Q: What does PET-OMat-S (machine-learned potential) give for MnAgSrAs2 in #119?
A: The volume is 22.3 Å³/atom.

Q: What does Stillinger-Weber (force field) give for Hg5S3SeTe in #160?
A: The bulk modulus is 58 GPa.

Q: What does PET-MAD-S 1.6 (machine-learned potential) give for TaZrCN in #123?
A: The lowest optical phonon at the zone centre (negative if imaginary) is 137.9 cm⁻¹.

Task: estimate the GW (G0W0 from PBE) result for Zn3S2Se in #156 (at 3 gigapascals).
Answer: theoretical smallest direct gap 2.589 eV

Q: What does PBE give for TaAl in P4/mmm?
A: The volume is 16.8 Å³/atom.

Q: What does PBE+D3(BJ) give for SnTiS3Te in #156 (biaxially strained by +1% in the (0001) plane)?
A: The volume is 22.8 Å³/atom.

Task: estimate the LAK result for TiHfAl4O10 in #38 (biaxially strained by -1.2% in the (001) plane).
Answer: mean electron effective mass 4.51 m_e

Q: What does PBEsol give for InAlBi2 in R3m (+0.8% biaxial strain in the (0001) plane)?
A: The volume is 35.1 Å³/atom.

Task: estimate the PBE0 result for rhombohedral tetraaluminium tricarbide in #166.
Answer: theoretical band gap 2.89 eV
As measured, Al4C3 (R-3m) has a band gap of 2.3 eV (single crystal, optical absorption).

Task: estimate the PBEsol result for PbSiP2 in #156 (remark: doubtful: the gap is so narrow that the bands may be inverted).
Answer: hole mass (harmonic mean over directions) 0.438 m_e

Task: estimate the GFN1-xTB (tight binding) result for ReW2NbS8 in #25 (biaxially strained by -1.6% in the (010) plane) (remark: doubtful: it relaxed to a cell whose proportions differ from the given one's by over 8%).
Answer: volume 16.2 Å³/atom

Task: estimate the LDA result for TiZrN2O in #9 (biaxially strained by -3% in the (001) plane).
Answer: mean electron effective mass 1.08 m_e